In experiments on Ni3Fe (Pm-3m), the C11 is 246 GPa (298 K) and the C12 is 148 GPa (298 K). At the OFR2 level, awaruite (Ni3Fe) shows a G_iso of 107 GPa, an isotropic Young's modulus of 277 GPa, an isotropic Poisson ratio ν of 0.298, a C11 of 320 GPa, a C12 of 183 GPa and a C13 of 183 GPa.
Measurements on BiAgCs2Cl6 (Fm-3m) find a C11 of 42.8 GPa (single crystal, 293 K, Brillouin light scattering) and a C12 of 21.2 GPa (single crystal, 293 K, Brillouin light scattering). According to RPBE, cubic BiAgCs2Cl6 has a G_iso of 3.21 GPa, an isotropic Young's modulus of 9.03 GPa, an isotropic Poisson ratio ν of 0.405, a C11 of 17.0 GPa, a C12 of 15.2 GPa and a C13 of 15.2 GPa.
In experiments on MnCO3 (R-3c), the C11 is 224 GPa (Brillouin scattering), the C12 is 93 GPa (Brillouin scattering) and the C13 is 76 GPa (Brillouin scattering). According to r²SCAN+D3, rhodochrosite (MnCO3) (R-3c) (remark: D3 may have made this false) has a G_iso of 48.2 GPa, an isotropic Young's modulus of 127 GPa, an isotropic Poisson ratio ν of 0.314, a C11 of 222 GPa, a C12 of 95.2 GPa and a C13 of 76.9 GPa.
At the vdW-DF2 level, hP12-WB2 (P63/mmc, no. 194) shows a G_iso of 189 GPa, an isotropic Young's modulus of 465 GPa, an isotropic Poisson ratio ν of 0.231, a C11 of 537 GPa, a C12 of 130 GPa and a C13 of 178 GPa.
Experimentally, NbN (Fm-3m) has a shear modulus of 165 GPa (Voigt average of elastic constants measured by neutron scattering), a Young's modulus of 360 GPa (cubic, 298 K), a Poisson's ratio of 0.26 (sound velocity), a C11 of 608 GPa (295 K, neutron scattering) and a C12 of 134 GPa (295 K, neutron scattering). At the OFR2 level, NbN (Fm-3m, no. 225) shows a G_iso of 130 GPa, an isotropic Young's modulus of 344 GPa, an isotropic Poisson ratio ν of 0.325, a C11 of 708 GPa, a C12 of 137 GPa and a C13 of 137 GPa.
In experiments on Ni3Sn4 (C2/m), the shear modulus is 50 GPa (293 K, from Young's modulus and Poisson's ratio measured in compression), the Young's modulus is 135.3 GPa and the Poisson's ratio is 0.33 (static compression test). At the vdW-DF3-opt2 level, Ni3Sn4 (C2/m) shows a G_iso of 49.6 GPa, an isotropic Young's modulus of 128 GPa, an isotropic Poisson ratio ν of 0.295, a C11 of 184 GPa, a C12 of 68.8 GPa and a C13 of 63.9 GPa.
At the AM05 level, Fe2As (P4/nmm) shows a G_iso of 48.0 GPa, an isotropic Young's modulus of 132 GPa, an isotropic Poisson ratio ν of 0.374, a C11 of 235 GPa, a C12 of 114 GPa and a C13 of 144 GPa.
When ScB2 (P6/mmm) is measured, the Young's modulus is 480 GPa (experiment quoted from Levchenko et al.). According to vdW-DF2, AlB2-type ScB2 (P6/mmm) has a G_iso of 176 GPa, an isotropic Young's modulus of 398 GPa, an isotropic Poisson ratio ν of 0.129, a C11 of 457 GPa, a C12 of 52.2 GPa and a C13 of 62.3 GPa.
Measurements on NdB6 (Pm-3m) find a C11 of 469 GPa (single crystal, 200 K, ultrasonic) and a C12 of 73 GPa (single crystal, 200 K, ultrasonic). According to r²SCAN+D4, NdB6 (Pm-3m, no. 221) has a G_iso of 121 GPa, an isotropic Young's modulus of 298 GPa, an isotropic Poisson ratio ν of 0.231, a C11 of 494 GPa, a C12 of 29.8 GPa and a C13 of 29.8 GPa.
At the vdW-DF2 level, alpha-Sr3P2O8 (R-3m, no. 166) shows a G_iso of 39.7 GPa, an isotropic Young's modulus of 103 GPa, an isotropic Poisson ratio ν of 0.299, a C11 of 138 GPa, a C12 of 61.2 GPa and a C13 of 48.9 GPa.
At the LAK level, ZrSiS (P4/nmm) shows a G_iso of 88.1 GPa, an isotropic Young's modulus of 213 GPa, an isotropic Poisson ratio ν of 0.212, a C11 of 269 GPa, a C12 of 64.3 GPa and a C13 of 79.5 GPa.
Measurements on Ni2SiO4 (Fd-3m) find a shear modulus of 106 GPa (spinel, single crystal, 298 K), a C11 of 366 GPa (single crystal, 293 K, Brillouin spectroscopy) and a C12 of 155 GPa (single crystal, 293 K, Brillouin spectroscopy). Measurements on Ni2SiO4 (olivine, Pnma) find a Poisson's ratio of 0.29 (single crystal, 298 K, Hill average of single-crystal constants, Brillouin scattering). According to HSE06+D3, Ni2SiO4 spinel (remark: D3 may have made this false) has a G_iso of 112 GPa, an isotropic Young's modulus of 290 GPa, an isotropic Poisson ratio ν of 0.302, a C11 of 396 GPa, a C12 of 168 GPa and a C13 of 168 GPa.
When Fe4LaSb12 (Im-3) is measured, the shear modulus is 57 GPa (skutterudite, 298 K, 99% dense), the Young's modulus is 141 GPa (skutterudite, 298 K, 99% dense) and the Poisson's ratio is 0.23 (skutterudite, 298 K, 99% dense). At the r2SCAN level, filled skutterudite Fe4LaSb12 shows a G_iso of 62.8 GPa, an isotropic Young's modulus of 146 GPa, an isotropic Poisson ratio ν of 0.164, a C11 of 182 GPa, a C12 of 17.5 GPa and a C13 of 17.5 GPa.
Experimentally, CaMoO4 (I41/a) has a shear modulus of 39.84 GPa (293 K, Hill average from single-crystal elastic constants), a Young's modulus of 103 GPa, a Poisson's ratio of 0.29, a C11 of 144.7 GPa (single crystal), a C12 of 66.4 GPa (single crystal) and a C13 of 48.43 GPa (single crystal). At the BLYP level, scheelite-type CaMoO4 (I41/a) shows a G_iso of 31.9 GPa, an isotropic Young's modulus of 83.0 GPa, an isotropic Poisson ratio ν of 0.299, a C11 of 122 GPa, a C12 of 45.3 GPa and a C13 of 45.7 GPa.
When Ti3GeC2 (P63/mmc) is measured, the shear modulus is 142 GPa, the Young's modulus is 340 GPa (300 K, ultrasonic pulse echo) and the Poisson's ratio is 0.19. According to vdW-DF3-opt2, Ti3GeC2 (P63/mmc, no. 194) has a G_iso of 134 GPa, an isotropic Young's modulus of 324 GPa, an isotropic Poisson ratio ν of 0.207, a C11 of 367 GPa, a C12 of 96.2 GPa and a C13 of 99.3 GPa.
In experiments on Mo2Zr (Fd-3m), the shear modulus is 66.1 GPa (C15 Laves, polycrystal, sample with 5% Mo, corrected for porosity, ultrasonic pulse-echo). According to PBE, C15 Mo2Zr has a G_iso of 57.9 GPa, an isotropic Young's modulus of 157 GPa, an isotropic Poisson ratio ν of 0.361, a C11 of 255 GPa, a C12 of 155 GPa and a C13 of 155 GPa.
According to SCAN, zinc blende AlP (F-43m, no. 216) has a G_iso of 52.3 GPa, an isotropic Young's modulus of 132 GPa, an isotropic Poisson ratio ν of 0.259, a C11 of 139 GPa, a C12 of 67.5 GPa and a C13 of 67.5 GPa.
At the AM05 level, K2Zn(CN)4 (Fd-3m) shows a G_iso of 4.86 GPa, an isotropic Young's modulus of 13.1 GPa, an isotropic Poisson ratio ν of 0.352, a C11 of 22.9 GPa, a C12 of 10.8 GPa and a C13 of 10.8 GPa.
Measurements on CeB6 (Pm-3m) find a C11 of 473 GPa (CsCl-type) and a C12 of 16 GPa (experiment of Lüthi et al. 1984). According to optB88-vdW, CeB6 (Pm-3m, no. 221) has a G_iso of 123 GPa, an isotropic Young's modulus of 297 GPa, an isotropic Poisson ratio ν of 0.207, a C11 of 474 GPa, a C12 of 16.1 GPa and a C13 of 16.1 GPa.
At the r2SCAN level, skutterudite Ru4LaP12 shows a G_iso of 111 GPa, an isotropic Young's modulus of 274 GPa, a C11 of 318 GPa and a C33 of 318 GPa.
As measured, SrClF (P4/nmm) has a C11 of 93.8 GPa (ultrasonic and Brillouin scattering) and a C12 of 29.6 GPa (ultrasonic and Brillouin scattering). At the revPBE+D3 level, matlockite-type SrClF (P4/nmm) shows a G_iso of 24.9 GPa, an isotropic Young's modulus of 63.9 GPa, an isotropic Poisson ratio ν of 0.281, a C11 of 82.0 GPa, a C12 of 26.1 GPa and a C13 of 36.9 GPa.
As measured, Al2Mn3Si3O12 (Ia-3d) has a shear modulus of 96.3 GPa (spessartite, garnet, single crystal, 298 K, 95 mol% spessartite), a Poisson's ratio of 0.274 (garnet, 298 K, Hill average from single-crystal constants, resonance), a C11 of 309.5 GPa (spessartite, garnet, single crystal, 298 K, 95 mol% spessartite) and a C12 of 113.5 GPa (spessartite, garnet, single crystal, 298 K, 95 mol% spessartite). At the HSEsol level, spessartine garnet Al2Mn3Si3O12 shows a G_iso of 96.1 GPa, an isotropic Young's modulus of 246 GPa, an isotropic Poisson ratio ν of 0.279, a C11 of 318 GPa, a C12 of 119 GPa and a C13 of 119 GPa.
As measured, BaF2 (Fm-3m) has a shear modulus of 25.1 GPa (frankdicksonite, 298 K), a Young's modulus of 65.4 GPa (298 K, Hill average of single-crystal elastic constants), a Poisson's ratio of 0.31 (fluorite), a C11 of 91 GPa and a C12 of 42 GPa (300 K). At the revTPSS level, cubic BaF2 (Fm-3m) shows a G_iso of 24.9 GPa, an isotropic Young's modulus of 65.1 GPa, an isotropic Poisson ratio ν of 0.307, a C11 of 89.4 GPa, a C12 of 39.9 GPa and a C13 of 39.9 GPa.
As measured, KF (Fm-3m) has a shear modulus of 16.4 GPa, a Young's modulus of 41 GPa, a Poisson's ratio of 0.28, a C11 of 65 GPa (rocksalt) and a C12 of 14.6 GPa (NaCl structure, single crystal, 298 K, adiabatic, ultrasonic). According to AM05, B1 KF has a G_iso of 16.9 GPa, an isotropic Young's modulus of 42.5 GPa, an isotropic Poisson ratio ν of 0.254, a C11 of 58.3 GPa, a C12 of 14.0 GPa and a C13 of 14.0 GPa.